Within HSE06+D3(BJ), ordered PtS₀.₆SeTe₀.₄ [No. 156] (biaxially strained by -2% in the (0001) plane) (remark: doubtful: it relaxed to a cell whose proportions differ from the given one's by over 8%) is found to have a theoretical band gap of 0.00 eV. Within r²SCAN, ordered Cd₀.₅Hg₀.₅Se [No. 8] is found to have a theoretical smallest direct gap of 0.184 eV. Within PBEsol, BiAgF₄ [No. 123] is found to have a mean electron mass of 0.48 electron masses. Within r2SCAN+D3(BJ), PtTiS₂Se₂ [No. 156] (uniaxially strained by -1% along [11̄00]) is found to have a lowest optical phonon at the zone centre (negative if imaginary) of 29.91 cm⁻¹. Within r²SCAN, Na2Mg2AsSb [P4mm] is found to have a volume of 25.1 Å³ per atom. BiTeS [No. 1] was studied in HSE06, where its theoretical band gap equals 0.73 eV. Within r²SCAN, AlGaSe₃ [No. 155] is found to have a bulk modulus of 79 GPa. B20 CoSi [No. 198] was studied in PET-OMAD-S (machine-learned potential), where its shear modulus (Hill average) equals 119.9 GPa, its Young's modulus (Hill average) equals 305.7 GPa, its elastic constant C11 equals 381.0 GPa, its elastic constant C12 equals 149.2 GPa, its elastic constant C44 equals 122.6 GPa and its Poisson's ratio (Hill average) equals 0.275. In experiments on it, the C11 is 354.3 GPa (single crystal, 6.5 K, sound velocities), the C12 is 131.3 GPa (single crystal, 300 K) and the C44 is 115.9 GPa (single crystal, 300 K). Within PBEsol, Ir₇Fe [No. 225] (remark: not the ground state) is found to have a net moment of 0.39 μB per atom. Within PBEsol, VBa₂S₂Se₂ [No. 139] is found to have a density of states within about 0.2 eV of the Fermi level of 0.424 states/eV per atom, a spin polarisation near the Fermi level of 79.15 %, a shear modulus (Hill average) of 28.48 GPa, a Young's modulus (Hill average) of 73.82 GPa, an elastic constant C11 of 110.8 GPa and an elastic constant C12 of 59.53 GPa. In₂S₃ [No. 109] was studied in PBEsol, where its energy of formation equals -0.52 eV per atom. When In2S3 (I41/amd) is measured, the formation enthalpy is -355.6 kJ/mol (298 K). ordered Ba₀.₂₅Ca₀.₇₅ZnGe [No. 12] was studied in PET-OMAD-S (machine-learned potential), where its volume equals 22.4 Å³ per atom. Within LDA, AlHfSc [No. 129] (remark: doubtful: it includes the strain energy of another functional's geometry) is found to have an energy of formation of -0.18 eV per atom. Within PBEsol, Sr2IrCd [Cm] (+1.5% biaxial strain in the (001) plane) is found to have a density of states within about 0.2 eV of the Fermi level of 0.699 states/eV per atom, a mean Fermi velocity of 3.911 10⁵ m/s, an energy relative to the unstrained cell of 4.991 meV/atom and a mean in-plane stress, positive in tension of 1.516 GPa. Within MS-B86bl, NbS [No. 187] (biaxially strained by +2% in the (101̄0) plane) is found to have a density of states within about 0.2 eV of the Fermi level of 0.639 states/eV per atom, a mean Fermi velocity of 5.770 10⁵ m/s, an energy relative to the unstrained cell of 12.66 meV/atom and a mean in-plane stress, positive in tension of 6.706 GPa. Within PBEsol, NiPt₂W [No. 139] (remark: without LO-TO splitting) is found to have a top optical phonon of 212 cm⁻¹. Ti₂CO [No. 160] was studied in r2SCAN+D3(BJ), where its density of states within about 0.2 eV of the Fermi level equals 0.188 states/eV per atom and its mean Fermi velocity equals 2.865 10⁵ m/s. Within PBEsol, SnPb2CGe2 [I-4m2] is found to have a density of 7.359 g/cm³, a mean distance to the nearest neighbour of 2.507 Å, a lattice constant a of 4.155 Å, a lattice constant c of 18.05 Å and a mean distance from the Pb site to its 2 nearest neighbours of 2.402 Å. Within optB88-vdW, IrCsTe₂ [No. 194] is found to have an energy of formation of -0.48 eV per atom. Within vdW-DF3-opt1, Rb4SeTe [R-3m] (-3.6% biaxial strain in the (11-20) plane) is found to have a theoretical band gap of 1.73 eV. AgGaSe2O8 [C2/m] (-1% biaxial strain in the (001) plane) was studied in r²SCAN, where its energy relative to the unstrained cell equals 1.208 meV/atom and its mean in-plane stress, positive in tension equals -1.467 GPa. Nb₃HfC₄ [No. 221] was studied in r²SCAN, where its density equals 9.106 g/cm³, its mean distance to the nearest neighbour equals 2.258 Å, its lattice constant a equals 4.517 Å and its mean distance from the Hf site to its 6 nearest neighbours equals 2.258 Å. Within r²SCAN, Ag₄Rh [No. 87] (+2.4% strain along [001], no Poisson relaxation) is found to have a theoretical band gap of 0.00 eV. GaAg₅Sr [No. 119] was studied in SevenNet-l3i5 (machine-learned potential), where its shear modulus (Hill average) equals 12.77 GPa, its Young's modulus (Hill average) equals 35.92 GPa, its elastic constant C11 equals 70.62 GPa, its elastic constant C12 equals 63.85 GPa, its elastic constant C13 equals 48.49 GPa and its elastic constant C33 equals 117.0 GPa. CsGeO₆I [No. 149] was studied in PBE0+SOC (remark: without LO-TO splitting), where its top optical phonon equals 734 cm⁻¹. Within PBEsol, In2CCl2 [P-3m1] is found to have an energy of formation of -0.15 eV per atom. Within r²SCAN, KTaO3 [Pm-3m] (+2.4% shear strain between [001] and [110]) (remark: doubtful: two programs disagree under PBEsol) is found to have a lowest optical phonon at the zone centre (negative if imaginary) of -43.84 cm⁻¹. Ti3FeAl4 [P4/mmm] was studied in LDA (VWN), where its theoretical band gap equals 0.00 eV. Within LDA, AlFeGe [No. 129] (+2.25% shear deformation between [110] and [001]) is found to have a density of states within about 0.2 eV of the Fermi level of 0.592 states/eV per atom. Within PBEsol, Bi₂Ag₃K₃ [No. 166] is found to have an energy of formation of -0.24 eV per atom. PdMoV₂ [No. 123] was studied in r²SCAN, where its density of states within about 0.2 eV of the Fermi level equals 1.126 states/eV per atom, its mean Fermi velocity equals 2.882 10⁵ m/s, its Drude plasma energy (mean over directions) equals 4.694 eV, its Drude plasma energy (in the basal plane) equals 4.636 eV, its Drude plasma energy (along c) equals 4.809 eV and its resistivity times mean free path, ρλ (mean over directions) equals 7.656 10⁻¹⁶ Ω m². Within r²SCAN, ordered Cs₁.₅K₀.₅AuAs₀.₅P₀.₅ [No. 6] is found to have a lattice constant a of 6.478 Å, a lattice constant b of 6.628 Å, a lattice constant c of 6.840 Å, a density of 5.619 g/cm³, a mean distance to the nearest neighbour of 3.017 Å and a β of the conventional cell of 109.4 °.